DFT results

* HfWS4(001) slab in No. 4, film thickness 11.7 Å: DFT (PBEsol) average nearest-neighbor distance 2.412 Å, separation of the film's two opposite outermost atomic planes 11.46 Å, smallest interatomic separation 2.316 Å
* ordered Cd0.75Zn0.25O in No. 65: DFT (PBEsol) compression modulus 136 GPa
* VGe2(100) slab in No. 139, film thickness 8.1 Å: WC magnetization M 0.17 Bohr magnetons per atom
* AgZn2InTe4 in I-42m, Pb substituting for In, 1 in 4: r2SCAN meta-GGA a-axis length 6.333 Å, c-axis lattice parameter 12.65 Å, average nearest-neighbor distance at the 4-coordinate dopant site 2.990 Å, lattice volume change on a per-atom basis 1.328 %
* ordered Mg0.5Zn0.5La(110) slab in No. 123, film thickness 5.3 Å: DFT (PBEsol) WF 2.93 eV
* Ir7Ga in No. 225, neutral Ir-on-Ga antisite defect, 32-atom supercell: DFT (PBEsol) density of states within about 0.4 eV of the Fermi energy 0.823 states/eV per atom
* LaYTl2S4 in No. 10, Se substituting for S (next to 2 La, 3 Tl and 1 Y), substituted fraction x = 1/16: r2SCAN meta-GGA computed largest gap near EF 1.906 eV, computed electronic gap between occupied and empty levels 1.906 eV
* Hf2TiSiO8 in I-4m2, Bi substituting for Ti, 1 in 4: MS1 (remark: doubtful: it includes the strain energy of another functional's geometry) ΔE_sub 8.41 eV
* Ta3WC3 in No. 160, neutral O in an interstitial position, 28-atom cell, chemical potentials of the pure elements: DFT (PBEsol) defect formation energy -2.87 eV
* Ag8Sb in I4/mmm: optPBE-vdW computed band-gap energy 0.00 eV
* ZrAuCu4 in F-43m, neutral Cu vacancy, 24-atom cell, from the pure elements: PET-OMAD-S (machine-learned potential) defect formation energy 0.96 eV
* Ir5RhAl6(010) slab in No. 65, film thickness 6.3 Å: HISS (remark: doubtful: it includes the strain energy of another functional's geometry) surface energy per unit area 2.44 J m-2
* Mg2InSbN4 in No. 31, As substituting for Sb, substituted fraction x = 1/4: HSE06 hybrid DFT (remark: doubtful: it includes the strain energy of another functional's geometry) ΔE_sub -0.65 eV
* Hf2RuGe2 in No. 127: DFT (PBEsol) second-order elastic constant C33 250.8 GPa, second-order elastic constant C44 108.1 GPa, Poisson's ratio (Voigt–Reuss–Hill average) 0.297, aggregate compressional wave velocity VP 4.903 km s⁻¹, vt (polycrystal) 2.632 km s⁻¹, Debye characteristic temperature from elastic data 342.1 K
* diamond (C): r2SCAN meta-GGA a-axis length 3.563 Å [experiment: a = 3.56 Å (diamond, 298 K)]
* RaPdO3 in No. 186, Cu substituting for Pd, substituted fraction x = 1/6: TASK total magnetization of the cell 1.007 μB, highest spin moment of any atom 0.524 μB
* ordered Cd0.25Zn0.75S(010) slab in No. 31, film thickness 13.4 Å: HSE06 hybrid DFT computed band-gap energy 2.66 eV [experiment: Cd0.25Zn0.75S (alloy, P63mc): band gap = 3.2 eV (film, optical absorption)]
* Ta2NiSi2 in C2/m, (001) surface, 8.0 Å film: PBEsol+DMFT largest long-lived d-shell local moment in the paramagnetic state 0.022 μB, largest instantaneous d-shell moment m_inst 0.983 μB, quasiparticle mass enhancement 1.037
* AgCu4Sn in No. 216, In substituting for Sn, substituted fraction x = 1/4: MS-B86bl (remark: doubtful: it includes the strain energy of another functional's geometry) ΔE_sub 0.03 eV
* ordered In1.5Ga0.5S3 in No. 1: r2SCAN meta-GGA lowest photon energy hν with α ≥ 10 μm⁻¹ 3.277 eV, 589 nm reflectivity 19.81 %, refractive index at 589 nm 2.602, k at 589 nm 0.072, refractive index at 193 nm 2.321, k at 193 nm 1.619
* Sc5Si3 in No. 193, Ta substituting for Sc (8-fold site), substituted fraction x = 1/30: r2SCAN meta-GGA a-axis length 7.874 Å, c-axis lattice parameter 5.802 Å, average nearest-neighbor distance at the 8-coordinate dopant site 2.772 Å, lattice volume change on a per-atom basis -0.892 %
* Cr2Ag2SbS6 in No. 12: DFT-LDA (remark: doubtful: the gap is so narrow that the bands may be inverted) direction-averaged hole mass mh (harmonic mean) 0.797 m₀
* OsHBr2Cl4 in No. 12: rev-vdW-DF2 highest spin moment of any atom 1.817 μB, enthalpy of mixing ΔH_mix from the C2/m end members OsHBr6 and OsHCl6 6.230 meV/atom
* H2MnAsO5 in No. 15, neutral Li in an interstitial position, 36-atom supercell: HSE06 hybrid DFT (remark: not the ground state) computed largest gap near EF 1.425 eV, computed electronic gap between occupied and empty levels 0.359 eV, total magnetization of the cell 17 μB, highest spin moment of any atom 4.160 μB